LDA run on CuInO2 (space group P3m1), -2.25% biaxial strain in the (0001) plane, other dimensions held finished: density of states within about 0.2 eV of the Fermi level = 0.402 states/eV per atom, mean Fermi velocity = 1.998 10⁵ m/s, energy relative to the unstrained cell = 13.32 meV/atom, mean in-plane stress, positive in tension = -7.521 GPa
PET-OMAD-S (machine-learned potential) run on monoclinic NaOH (space group P21/m, #11) finished: lowest optical phonon at the zone centre (negative if imaginary) = -288.9 cm⁻¹
LDA run on Sc2YInO6 (space group R3, #146) finished: mean electron effective mass = 0.52 electron masses
PBEsol run on ordered Si0.75Ge0.25O2 (space group C2, #5) finished: lattice constant a = 7.115 Å, lattice constant b = 7.110 Å, lattice constant c = 7.011 Å, density = 2.668 g/cm³, mean distance to the nearest neighbour = 1.633 Å, β of the conventional cell = 90.26 °
LDA run on NbP (space group I41md, #109), +1.5% biaxial strain parallel to (100), zero out-of-plane strain finished: calculated band gap = 0.00 eV [measured: unstrained NbP (I41md): band gap 0 eV (a metal, no gap)]
PBEsol run on Ti2WMoAl12 (space group I4/mmm, #139), at p = 9 GPa finished: density of states within about 0.4 eV of the Fermi level = 0.310 states/eV per atom
PBEsol run on rock-salt SnSb (space group Fm-3m, #225) finished: density of states within about 0.2 eV of the Fermi level = 0.443 states/eV per atom, mean Fermi velocity = 13.60 10⁵ m/s, shear modulus (Hill average) = 28.48 GPa, Young's modulus (Hill average) = 73.66 GPa, elastic constant C11 = 142.3 GPa, elastic constant C12 = 18.01 GPa
PBE+U run on Gd3In2As4 (space group Pnnm, #58) finished: lattice constant a = 5.934 Å, lattice constant b = 20.02 Å, lattice constant c = 4.116 Å